Calculated properties

LiZnScN2 [No. 156] was studied in AFQMC on the volume (with the RPA's size correction), where its AFQMC atomic volume equals 10.29 A^3/atom, its auxiliary-field quantum Monte Carlo correction to the volume equals 1.0 % and its B0 (AFQMC) equals 172 GPa.
Within AFQMC on the volume (with the RPA's size correction), AgNbF6 [No. 225] is found to have an AFQMC atomic volume of 20.49 A^3/atom and an auxiliary-field quantum Monte Carlo correction to the volume of 0.0 %.
alpha-BeH2 [Ibam] was studied in AFQMC on the volume (with the RPA's size correction and r2SCAN's curve), where its AFQMC atomic volume equals 7.73 A^3/atom. When it is measured, the volume is 8.09 Å³/atom (diffraction).